Calculations on Ga5P3As2 (space group C2) (-3% biaxial strain in the (010) plane) with rSCAN (remark: doubtful) yield an average electron effective mass of 0.30 m₀.

With v2-sregTM, we obtain for tin ditelluride (space group Pnnm) a near-Fermi-level density of states (DOS, window half-width ≈ 0.2 eV) of 0.331 states/eV per atom.

With MACE-MPA-0 (machine-learned potential), we obtain for TaZr₃Co₄ (space group Pmmm) a cell volume per atom of 15.8 Å3/atom.

Calculations on Lu2ScO2 (space group I4/mmm) with HSEsol yield a computed bandgap energy of 0.00 eV.

With DFT (r2SCAN), we obtain for Sc5PdIn4 (space group P4/mmm) (remark: doubtful: the average over energy may be far from the value at the Fermi level itself, and can even change the other way) a near-Fermi-level density of states (DOS, window half-width ≈ 0.2 eV) of 0.716 states/eV per atom.

With DFT (PBEsol), we obtain for CuSbSn (space group R-3m) a R(589 nm) of 85.27 %, a refractive index n (λ = 589 nm) of 1.068, a k (589 nm) of 4.973, a refractive index n (λ = 193 nm) of 0.690 and a k (193 nm) of 2.193.

With DFT (r2SCAN), we obtain for Pb₃Au₂Zn₂P₄ (space group P3̄m1) (shear strain of +1.2% between the [112̄0] and [0001] directions) a near-Fermi-level density of states (DOS, window half-width ≈ 0.4 eV) of 0.179 states/eV per atom, an E_strained − E_unstrained of 0.267 meV per atom and a shear stress σs of 0.340 GPa.

Calculations on Ge₆Si₅C₃ (space group Cm) (+2% [001] uniaxial strain, lateral dimensions fixed) with GFN1-xTB (tight binding) yield a near-Fermi-level density of states (DOS, window half-width ≈ 0.4 eV) of 0.096 states/eV per atom.

Calculations on alpha-nickel molybdate with v2-sregTM yield a magnetic moment per atom of 0.33 μB/atom.

With rVV10, we obtain for WV2SnS8 (space group P2/m) a magnetic moment per atom of 0.17 μB/atom.

Calculations on Pt₃AgCd₂ (space group P4/mmm) with DFT (PBEsol) yield a minimum optical phonon frequency ω_min at the Γ point (imaginary modes negative) of 57.31 cm-1, a R(589 nm) of 57.02 %, a refractive index n (λ = 589 nm) of 2.630, a k (589 nm) of 3.362, a refractive index n (λ = 193 nm) of 1.431 and a k (193 nm) of 1.664.

Calculations on cubic antiperovskite Ba₃SnO (biaxially strained by +3.6% in the (110) plane, cell otherwise fixed) with DFT (PBEsol) yield an E_strained − E_unstrained of 23.34 meV per atom and a mean in-plane stress σ∥ (positive = tensile) of 3.086 GPa.

With PET-OMat-S (machine-learned potential), we obtain for V₃Mn₄Si (space group R3̄m) a Voigt–Reuss–Hill shear modulus of 120.2 GPa, a Young's modulus (Voigt–Reuss–Hill average) of 302.6 GPa, an elastic stiffness coefficient c11 of 367.7 GPa, an elastic stiffness coefficient c12 of 129.4 GPa, an elastic stiffness coefficient c13 of 135.0 GPa and an elastic stiffness coefficient c33 of 346.6 GPa.

With DFT (PBEsol), we obtain for Bi₂YInO₆ (space group Pc) (+1.2% (001) biaxial strain) a cell volume per atom of 14.6 Å3/atom.

Measurements on unstrained ZrMo2O8 (C2/c) find a volume of 13.00 Å³/atom (diffraction). With PET-MAD-S 1.6+D3(BJ) (machine-learned potential), we obtain for ZrMo2O8 (space group C2/m) (-1.6% uniaxial strain along [001]) a cell volume per atom of 14.4 Å3/atom.

With DFT (PBEsol), we obtain for Pt₅LiAg₂ (space group I4/mmm) (+3% (001) biaxial strain) a near-Fermi-level density of states (DOS, window half-width ≈ 0.2 eV) of 0.655 states/eV per atom, an E_strained − E_unstrained of 17.50 meV per atom and a mean in-plane stress σ∥ (positive = tensile) of 6.036 GPa.

Measurements on Ar (fcc, Fm-3m) find a band gap of 14.19 eV. With r2SCAN+D3(BJ)-ATM, we obtain for bcc Ar (space group Im-3m) a computed minimum direct band gap of 9.557 eV.

Calculations on BaBi₂S₄ (space group Cmcm) with DFT (PBEsol) yield a cell volume per atom of 26.7 Å3/atom.

Calculations on ordered Ca₄Mg₂.₅Zn₀.₅ (space group Cmmm) (at a pressure of 4 GPa) with DFT (PBEsol) yield a near-Fermi-level density of states (DOS, window half-width ≈ 0.4 eV) of 0.776 states/eV per atom.

With hybrid DFT (HSE06), we obtain for Li₆Pb₄TaNbN₈ (space group C2) a computed minimum direct band gap of 2.513 eV and a median of the optical transition energies of 5.384 eV.

With MACE-MPA-0+D3(BJ) (machine-learned potential), we obtain for Sn₂WMoS₈ (space group P3m1) (-1.5% [11̄00] uniaxial strain) an E_strained − E_unstrained of 2.176 meV per atom and a uniaxial stress (tension positive) of -2.371 GPa.

Calculations on Ag₆ZnGa (space group P6̄m2) with DFT (r2SCAN) yield a cell volume per atom of 16.7 Å3/atom.

With r2SCAN-L, we obtain for CrZn₃Se₄ (space group P4̄3m) (non-spin-polarized) a near-Fermi-level density of states (DOS, window half-width ≈ 0.4 eV) of 0.926 states/eV per atom.

Calculations on CaYLi₂Sn₂ (space group P3̄m1) with PET-MAD-S 1.6 (machine-learned potential) yield a bulk elastic modulus of 41 GPa.